Formula  Symmetry  System  Method  Remark  Result  experiment
(11-20)-oriented rhombohedral Si2CGe surface  #160  6.8 Å film  PBEsol  -  workfunction 4.61 eV  -
(010)-oriented M-type YTaO4 surface  -  11.1 Å film  SevenNet-l3i5+D3(BJ) (machine-learned potential)  -  surface energy per unit area 1.56 J m-2  -
CsI3  Pnma  -  SCAN  -  theoretical band gap Eg 2.08 eV  band gap = 1.79 eV (single crystal)
(11-20)-oriented trigonal ordered In0.5Al0.5N surface  #156  6.6 Å film  PBE+D3(BJ)  -  conduction band minimum below the vacuum level 4.25 eV  -
(111)-oriented antifluorite Ir2P surface  -  6.5 Å film  RPBE  doubtful: it includes the strain energy of another functional's geometry  surface energy per unit area 1.93 J m-2  -
(010)-oriented orthorhombic VWCo2Si2 surface  #26  20.4 Å film  PET-OMat-S (machine-learned potential)  -  surface energy per unit area 2.76 J m-2  -
KNa2SbS4  I-42m  -  PBE+D4  doubtful: the cell and its end members may not have kept one structure  mixing energy relative to Na3SbS4 and K3SbS4 in the I-43m structure -2.424 meV atom⁻¹  -
Cu2WS4  P-42m  sheet, 4 layers  vdW-DF-cx  -  conduction band minimum below the vacuum level 4.38 eV  -